Calculated properties

Formula & Symmetry & Case & Theory & Remark & Volume per atom [Å^3/atom] & measured \\
\hline
Fe$_{2}$NiZnC & P4/mmm, tetragonal & - & DFT-PBEsol & - & 10.3 & - \\
BaSrLa$_{2}$F$_{10}$ & C2, monoclinic & - & BEEF-vdW & - & 16.8 & - \\
MgPt$_{2}$In & P4/mmm, tetragonal & - & rev-vdW-DF2 & - & 16.6 & - \\
CsLiCdS2 & P3m1 & - & DFT-r2SCAN & - & 26.3 & - \\
SnPb$_{3}$STe$_{3}$ & Pmm2, orthorhombic & - & N12 & - & 32.1 & - \\
ZnIr$_{2}$S$_{4}$ & Fd$\bar{3}$m, cubic & - & DFT-PBEsol & - & 17.5 & - \\
CsI$_{3}$ & R$\bar{3}$m, rhombohedral & - & DFT-r2SCAN & - & 48.7 & CsI3 (Pnma): volume = 47.45 Å³/atom (diffraction) \\
α′-Ag$_{3}$In & - & +1% uniaxial strain parallel to [111] & DFT-r2SCAN & doubtful: the k-mesh, or the interpolation on it, may be too coarse & 18.4 & unstrained Ag3In (Pm-3m): volume = 17.79 Å³/atom (diffraction) \\
Si$_{3}$Ge$_{2}$Sn & I$\bar{4}$m2, tetragonal & -3.6% uniaxial strain parallel to [001] & GFN1-xTB (tight binding) & - & 23.8 & - \\
Ir2Rh2Cu & Cm & at 20 GPa & PET-OMAD-S (machine-learned potential) & - & 12.6 & - \\
Ta$_{3}$Pt & Pm$\bar{3}$n, cubic & - & MACE-MPA-0 (machine-learned potential) & - & 17.1 & - \\
ordered Cd$_{0.75}$Mg$_{0.25}$Te & P$\bar{4}$m2, tetragonal & - & DFT (LDA) & - & 32.8 & - \\
Pt$_{5}$S$_{3}$Se$_{5}$Te$_{2}$ & P3m1, trigonal & under biaxial strain of -2% in the (0001) plane & r2SCAN+D3(BJ) & - & 21.1 & - \\
1T-TiS$_{2}$ & P$\bar{3}$m1, trigonal & - & r2SCAN+D3(BJ) & - & 19.1 & volume = 19.14 Å³/atom (diffraction) \\
Be$_{4}$Zn$_{3}$CdSe$_{8}$ & P1, triclinic & - & MACE-MPA-0 (machine-learned potential) & - & 21.1 & - \\
Y$_{2}$CoRu$_{3}$P$_{4}$ & C222, orthorhombic & under biaxial strain of +2% in the (001) plane & DFT-r2SCAN & - & 15.5 & - \\
InAl$_{2}$BSb$_{4}$ & R3m, rhombohedral & - & DFT (LDA) & - & 26.9 & - \\
Bi$_{2}$O$_{2}$Se & I4/mmm, tetragonal & at p = 2.5 GPa & DFT-r2SCAN & - & 18.2 & Bi2O2Se (I4/mmm) at ambient pressure: volume = 18.49 Å³/atom (diffraction) \\
Ag2O & Fm-3m & - & DFT-PBEsol & - & 15.1 & Ag2O (Pn-3m): volume = 17.50 Å³/atom (diffraction) \\
MgSc$_{2}$GeO$_{6}$ & P$\bar{3}$m1, trigonal & under biaxial strain of -0.8% in the (0001) plane & rigid-ion Morse (force field) & - & 12.3 & - \\
Ca$_{2}$MgAg & Cmmm, orthorhombic & - & PET-OMAD-S (machine-learned potential) & - & 27.0 & - \\
PbGe6Si & P3m1 & - & DFT-PBEsol & - & 24.4 & - \\
1T-PdSe$_{2}$ & - & at p = 20 GPa & DFT-r2SCAN & - & 16.8 & PdSe2 (Pbca) at ambient pressure: volume = 21.20 Å³/atom (diffraction) \\
InGeTe & R$\bar{3}$m, rhombohedral & - & vdW-DF2 & - & 36.2 & - \\